With HSE06 hybrid DFT, we obtain for In substituting for Cd in CdTlNaTe2 (C2/m, monoclinic) (1-in-6 replacement) a calculated largest energy gap near the Fermi level of 0.750 eV and a calculated E_LUMO − E_HOMO of 0.000 eV.
With PBE0, we obtain for AuPb2I7 (P-1, triclinic) (remark: doubtful) a calculated largest energy gap near the Fermi level of 2.358 eV.
Calculations on Zn6CdMgS8 (P-42m, tetragonal) with HSE06 hybrid DFT yield a calculated largest energy gap near the Fermi level of 3.255 eV and a calculated E_LUMO − E_HOMO of 3.255 eV.
Calculations on Cl substituting for O (3-fold site) in OsCsNO3 (Pnma, orthorhombic) (1-in-12 replacement) with CAM-B3LYP (remark: doubtful) yield a calculated largest energy gap near the Fermi level of 5.239 eV.
Calculations on Se substituting for S (next to 3 Mg and 3 Pb) in Pb2MgS3 (P-3m1, trigonal) (1-in-12 replacement) with r2SCAN+rVV10 yield a calculated largest energy gap near the Fermi level of 0.646 eV and a calculated E_LUMO − E_HOMO of 0.646 eV.
Calculations on Ca substituting for Bi in skippenite (Bi2Se2Te) (R-3m, rhombohedral) (1-in-14 replacement) with HSE06 hybrid DFT yield a calculated largest energy gap near the Fermi level of 1.371 eV and a calculated E_LUMO − E_HOMO of 0.000 eV. As measured, undoped Bi2Se2Te (alloy, R-3m) has a band gap of 0.25 eV (ARPES at 10-80 K).
Calculations on Mg substituting for Zn (site 1 of 6) in InZn3AgS5 (P1, triclinic) (1-in-12 replacement) with DD-RSH-CAM yield a calculated largest energy gap near the Fermi level of 3.101 eV and a calculated E_LUMO − E_HOMO of 3.101 eV.
With HSE06 hybrid DFT, we obtain for Hf substituting for Sn in stannite SnHgCu2Se4 (I-42m, tetragonal) (1-in-4 replacement) a calculated largest energy gap near the Fermi level of 0.699 eV and a calculated E_LUMO − E_HOMO of 0.699 eV. Experiment gives undoped SnHgCu2Se4 (tetragonal, I-42m) a band gap of 0.17 eV.